PBEsol gives tetragonal LaYAl$_2$O$_6$ in #121 (-1.6% uniaxial strain along [100]) a lattice parameter c of 7.578 Å, a calculated density of 6.073 g/cm3, a mean nearest-neighbour (NN) spacing of 1.987 Å, a shortest Y–neighbor distance in the first coordination shell of 2.326 Å, a maximum distance from Y to its first-shell neighbors of 2.635 Å and an average transverse strain of 0.371 %.
PBE gives rhombohedral AlH$_3$ in #167 (+1% uniaxial strain along [0001]) a lattice parameter c of 11.95 Å, a calculated density of 1.450 g/cm3, a mean nearest-neighbour (NN) spacing of 1.725 Å, a shortest Al–neighbor distance in the first coordination shell of 1.725 Å, a maximum distance from Al to its first-shell neighbors of 1.725 Å and an average transverse strain of -0.262 %. Measurements on unstrained AlH3 (α, R-3c) find a = 4.449, c = 11.804 Å and a density of 1.477 g/cm³.
PBE predicts that trigonal InGa$_2$Bi$_3$ in #156 (+2.25% biaxial strain in the (10-10) plane) has a lattice parameter c of 11.71 Å, a calculated density of 6.659 g/cm3, a mean nearest-neighbour (NN) spacing of 2.845 Å, a shortest Bi–neighbor distance in the first coordination shell of 2.826 Å, a maximum distance from Bi to its first-shell neighbors of 2.997 Å and a lattice strain Δd/d$_0$ of the (10-10) planes of -1.758 %.
PBEsol gives 4H-Ge in P63/mmc (+1.5% biaxial strain in the (10-10) plane) a lattice parameter c of 13.36 Å, a calculated density of 5.132 g/cm3, a mean nearest-neighbour (NN) spacing of 2.467 Å, a shortest Ge–neighbor distance in the first coordination shell of 2.467 Å, a maximum distance from Ge to its first-shell neighbors of 2.507 Å and a lattice strain Δd/d$_0$ of the (10-10) planes of -0.793 %. Experiment gives unstrained Ge (4-layer polytype, P63/mmc) a = 3.99, c = 13.107 Å (powder X-ray diffraction refinement). Experiment gives unstrained Ge (diamond, Fd-3m) a density of 5.32 g/cm³ (298 K).
PBE gives hexagonal MoP in #187 (+1% biaxial strain in the (10-10) plane) a lattice parameter c of 3.227 Å, a calculated density of 7.163 g/cm3, a mean nearest-neighbour (NN) spacing of 2.467 Å, a shortest Mo–neighbor distance in the first coordination shell of 2.467 Å, a maximum distance from Mo to its first-shell neighbors of 2.475 Å and a lattice strain Δd/d$_0$ of the (10-10) planes of -0.777 %. Experimentally, unstrained MoP (P-6m2) has a = 3.22, c = 3.19 Å. Experimentally, unstrained MoP (hexagonal, P-6m2) has a density of 7.34 g/cm³ (298 K).
PBE predicts that tetragonal Mo$_4$FeCoB$_4$ in #83 (+1% biaxial strain in the (110) plane) has a lattice parameter c of 3.215 Å, a calculated density of 8.522 g/cm3, a mean nearest-neighbour (NN) spacing of 2.126 Å, a shortest Co–neighbor distance in the first coordination shell of 2.275 Å, a maximum distance from Co to its first-shell neighbors of 2.301 Å and a lattice strain Δd/d$_0$ of the (110) planes of -0.710 %.
PBEsol gives tetragonal ordered Al$_{0.75}$In$_{0.25}$ in #139 (+1% biaxial strain in the (001) plane) (remark: doubtful: the k-mesh, or the interpolation on it, may be too coarse) a lattice parameter c of 8.197 Å, a calculated density of 4.344 g/cm3, a mean nearest-neighbour (NN) spacing of 2.960 Å, a shortest Al–neighbor distance in the first coordination shell of 2.960 Å, a maximum distance from Al to its first-shell neighbors of 3.022 Å and a lattice strain Δd/d$_0$ of the (001) planes of -1.578 %.
PBE gives hcp Ru in P63/mmc (-1.6% biaxial strain in the (10-10) plane) a lattice parameter c of 4.222 Å, a calculated density of 12.46 g/cm3, a mean nearest-neighbour (NN) spacing of 2.628 Å, a shortest Ru–neighbor distance in the first coordination shell of 2.628 Å, a maximum distance from Ru to its first-shell neighbors of 2.733 Å and a lattice strain Δd/d$_0$ of the (10-10) planes of 1.077 %. As measured, unstrained Ru (P63/mmc) has a density of 12.44 g/cm³. As measured, unstrained Ru (hcp, P63/mmc) has a = 2.704, c = 4.282 Å (298 K).
PBE predicts that tetragonal NbP in #109 (-1.5% biaxial strain in the (100) plane) has a lattice parameter c of 11.26 Å, a calculated density of 6.551 g/cm3, a mean nearest-neighbour (NN) spacing of 2.525 Å, a shortest Nb–neighbor distance in the first coordination shell of 2.516 Å, a maximum distance from Nb to its first-shell neighbors of 2.536 Å and a lattice strain Δd/d$_0$ of the (100) planes of 1.343 %. In the lab, unstrained NbP (β, I41md) shows a density of 6.54 g/cm³ (X-ray). In the lab, unstrained NbP (β, NbAs type, I41md) shows a = 3.334, c = 11.378 Å.
PBE predicts that trigonal ordered CdS$_{0.5}$Se$_{0.5}$ in #156 (+0.8% biaxial strain in the (10-10) plane) has a lattice parameter c of 28.24 Å, a calculated density of 4.955 g/cm3, a mean nearest-neighbour (NN) spacing of 2.610 Å, a shortest Cd–neighbor distance in the first coordination shell of 2.581 Å, a maximum distance from Cd to its first-shell neighbors of 2.700 Å and a lattice strain Δd/d$_0$ of the (10-10) planes of -0.837 %.
PBE gives rhombohedral ordered Cs$_{0.25}$K$_{0.75}$Cl in #166 (-1.6% uniaxial strain along [11-20]) a lattice parameter c of 45.88 Å, a calculated density of 2.328 g/cm3, a mean nearest-neighbour (NN) spacing of 3.236 Å, a shortest Cl–neighbor distance in the first coordination shell of 3.204 Å, a maximum distance from Cl to its first-shell neighbors of 3.461 Å and an average transverse strain of 0.485 %.
PBE gives hexagonal Cs$_2$Mg$_3$N$_2$Se in #191 (remark: doubtful) a lattice parameter c of 7.024 Å.
PBE predicts that tetragonal BaSrTi$_2$O$_6$ in #123 (-1.2% biaxial strain in the (100) plane) has a lattice parameter c of 7.877 Å, a calculated density of 5.542 g/cm3, a mean nearest-neighbour (NN) spacing of 2.131 Å, a shortest Ti–neighbor distance in the first coordination shell of 1.930 Å, a maximum distance from Ti to its first-shell neighbors of 2.012 Å and a lattice strain Δd/d$_0$ of the (100) planes of 0.868 %.
PBE gives rhombohedral Au$_5$Bi in #155 (+1.6% uniaxial strain along [1-100]) (remark: doubtful) a lattice parameter c of 13.97 Å, a mean nearest-neighbour (NN) spacing of 2.897 Å, a shortest Au–neighbor distance in the first coordination shell of 2.874 Å and a maximum distance from Au to its first-shell neighbors of 3.368 Å.
PBEsol gives rhombohedral GaAl$_4$P$_2$Sb$_3$ in #160 (-1.5% biaxial strain in the (10-10) plane) a lattice parameter c of 50.25 Å, a calculated density of 4.032 g/cm3, a mean nearest-neighbour (NN) spacing of 2.478 Å, a shortest P–neighbor distance in the first coordination shell of 2.355 Å, a maximum distance from P to its first-shell neighbors of 2.491 Å and a lattice strain Δd/d$_0$ of the (10-10) planes of 1.060 %.
PBEsol predicts that Si3Ge2Sn in P3m1 (+1.2% biaxial strain in the (10-10) plane) has a lattice parameter c of 10.02 Å, a calculated density of 4.117 g/cm3, a mean nearest-neighbour (NN) spacing of 2.438 Å, a shortest Ge–neighbor distance in the first coordination shell of 2.440 Å, a maximum distance from Ge to its first-shell neighbors of 2.558 Å and a lattice strain Δd/d$_0$ of the (10-10) planes of -0.890 %.
PBE predicts that hexagonal Mn$_3$Ir in #194 (+0.8% biaxial strain in the (10-10) plane) has a lattice parameter c of 4.074 Å, a calculated density of 12.56 g/cm3, a mean nearest-neighbour (NN) spacing of 2.462 Å, a shortest Mn–neighbor distance in the first coordination shell of 2.424 Å, a maximum distance from Mn to its first-shell neighbors of 2.771 Å and a lattice strain Δd/d$_0$ of the (10-10) planes of -0.604 %. When unstrained Mn3Ir (L12 (AuCu3 type), Pm-3m) is measured, the density is 11070 kg/m³.
PBE predicts that rutile-type ZrO$_2$ (+2.4% biaxial strain in the (100) plane) has a lattice parameter c of 3.345 Å, a calculated density of 5.125 g/cm3, a mean nearest-neighbour (NN) spacing of 2.122 Å, a shortest O–neighbor distance in the first coordination shell of 2.122 Å, a maximum distance from O to its first-shell neighbors of 2.140 Å and a lattice strain Δd/d$_0$ of the (100) planes of -3.016 %. As measured, unstrained ZrO2 (phase not stated) has a density of 6.1 g/cm³ (structural zirconia ceramic).
PBEsol gives orthorhombic Ba$_2$AuSbS$_4$ in #47 (at 1.5 GPa) (remark: doubtful) a lattice parameter c of 9.523 Å.
r2SCAN+D3(BJ) gives δ-GaSe (+1% uniaxial strain along [11-20]) (remark: doubtful) a lattice parameter c of 32.03 Å. In experiments on unstrained GaSe (4-layer polytype, P63mc), a = 3.755, c = 31.99 Å (crystal structure determination).
PBEsol gives rhombohedral AgCu$_3$O$_2$ in #166 (at 4 GPa) (remark: doubtful) a lattice parameter c of 9.086 Å.
PBE predicts that orthorhombic Pt$_3$Cd$_3$Ga$_2$ in #25 (-0.8% uniaxial strain along [001]) (remark: doubtful) has a lattice parameter c of 4.826 Å.
PBEsol predicts that Fe2O3 in R-3c (-0.8% biaxial strain in the (0001) plane) (remark: doubtful: the cells may be in different spin or electronic states, so their differences needn't come from the stated change) has a lattice parameter c of 13.36 Å, a calculated density of 6.247 g/cm3, a mean nearest-neighbour (NN) spacing of 1.865 Å, a shortest O–neighbor distance in the first coordination shell of 1.865 Å, a maximum distance from O to its first-shell neighbors of 1.958 Å and a lattice strain Δd/d$_0$ of the (0001) planes of 0.717 %. Experiment gives unstrained Fe2O3 (hematite, R-3c) a = 5.04, c = 13.76 Å. Experiment gives unstrained Fe2O3 (α, R-3c) a density of 5.24 g/cm³ (mineral).
PBEsol predicts that rutile TiO$_2$ in #136 (-1% uniaxial strain along [100]) has a lattice parameter c of 2.945 Å, a calculated density of 4.281 g/cm3, a mean nearest-neighbour (NN) spacing of 1.944 Å, a shortest O–neighbor distance in the first coordination shell of 1.944 Å, a maximum distance from O to its first-shell neighbors of 1.974 Å and an average transverse strain of 0.380 %. Experimentally, unstrained TiO2 (rutile, P42/mnm) has a = 4.594, c = 2.959 Å and a density of 4.25 g/cm³.